Computed values

Crystal  Symmetry  Case  Method  Poisson's ratio (Hill average)  Longitudinal speed of sound in a polycrystal [km/s]  Transverse speed of sound in a polycrystal [km/s]  Elastic Debye temperature [K]  measured
RhMo3  Pm-3n, no. 223  -  PET-MAD-S 1.6 (machine-learned potential)  0.298  5.602  3.006  403.5  -
PtGaTa6  Pm-3, no. 200  -  PET-OMAD-S (machine-learned potential)  0.314  4.327  2.254  292.9  -
rock-salt strontium monoxide  -  -  GGA-PBEsol  0.238  5.835  3.420  439.7  Poisson's ratio 0.235 (isotropic average of measured elastic constants), longitudinal speed of sound 5.674 km/s (rock salt, single crystal, 300 K, Hill average from single-crystal constants, ultrasonic pulse), transverse speed of sound 3.435 km/s (rock salt, single crystal, 298 K, Hill average from single-crystal constants, ultrasonic pulse), Debye temperature 438.1 K (rock salt, 298 K, from elastic constants, Hill average of single-crystal elastic constants, ultrasonic pulse)
cubic Laves phase Cr2Hf  -  -  GGA-PBEsol  0.344  5.252  2.560  352.6  -
Fe2NbMg  Fm-3m, no. 225  -  MACE-MPA-0 (machine-learned potential)  0.293  6.188  3.345  458.6  -
molybdenum  -  -  WC  0.305  6.621  3.510  468.5  Poisson's ratio 0.32 (isotropic), longitudinal speed of sound 6.3 km/s, transverse speed of sound 3.35 km/s (polycrystal, 295 K), Debye temperature 379 K (calorimetric)
NaSrZnBi  F-43m  -  PET-MAD-S 1.6 (machine-learned potential)  0.335  2.709  1.350  145.2  -
GaAlCo2Rh2Mn2  P-4m2, no. 115  SL with (m, n) = (1, 1)  r²SCAN  0.263  5.830  3.308  469.4  -
B1 indium monoarsenide  -  -  r²SCAN  0.302  4.111  2.191  256.3  InAs (F-43m): Poisson's ratio 0.282 (isotropic average of measured elastic constants), longitudinal speed of sound 4.2 km/s, transverse speed of sound 2.35 km/s; InAs (sphalerite, F-43m): Debye temperature 249 K
ZnNi4Ta  F-43m, no. 216  -  MACE-MPA-0 (machine-learned potential)  0.309  5.500  2.890  416.5  -
Ba2CuAs  Fm-3m  -  SevenNet-0 (machine-learned potential)  0.357  2.704  1.275  134.8  -
AgCdY2  Fm-3m, no. 225  -  PET-OMAD-S (machine-learned potential)  0.345  3.669  1.786  207.1  -